Computed values

Compound	Symmetry	Case	Functional	Remark	top zone-centre optical mode [cm⁻¹]	experiment
InCuSr<sub>2</sub>O<sub>3</sub>S	P4/nmm	+1.6% biaxial strain parallel to (001)	r2SCAN meta-GGA	without LO-TO splitting	616	-
L10 PdNi	-	-	HISS	doubtful: it relaxed to a cell whose proportions differ from the given one's by over 8%; without LO-TO splitting	225	-
TaTiNb4Si4	P4/m	-	HSE06 hybrid DFT	without LO-TO splitting	493	-
AlCuS<sub>2</sub>	P6<sub>3</sub>/mmc	-	r2SCAN+D4	without LO-TO splitting	510	AlCuS2 (I-42d): highest zone-centre phonon 446 cm⁻¹ (single crystal, 300 K, Raman scattering)
KGeP	P3m1	-	PET-MAD-S 1.6+D3(BJ) (machine-learned potential)	without LO-TO splitting	346	-
Be<sub>2</sub>MgF<sub>6</sub>	P-31m	-	DFT (PBEsol)	without LO-TO splitting	635	-
AlTlZnSeTe<sub>3</sub>	P1	-	HSE12	without LO-TO splitting	340	-
NdCsO<sub>2</sub>	R-3m	at 2 GPa	SevenNet-0+D3(BJ) (machine-learned potential)	without LO-TO splitting	425	-
Ta<sub>2</sub>Si<sub>3</sub>C<sub>5</sub>	P3m1	-2.25% uniaxial strain parallel to [0001]	SevenNet-l3i5 (machine-learned potential)	without LO-TO splitting	874	-
BaPdGe3	I4mm	at 1 GPa	HSE06 hybrid DFT	without LO-TO splitting	197	-
Nb	Fddd	-0.75% biaxial strain parallel to (010)	GFN1-xTB (tight binding)	doubtful: it relaxed to a cell whose proportions differ from the given one's by over 8%; without LO-TO splitting	136	-
Mg4HgO5	C2/m	-	PET-MAD-S 1.6 (machine-learned potential)	without LO-TO splitting	565	-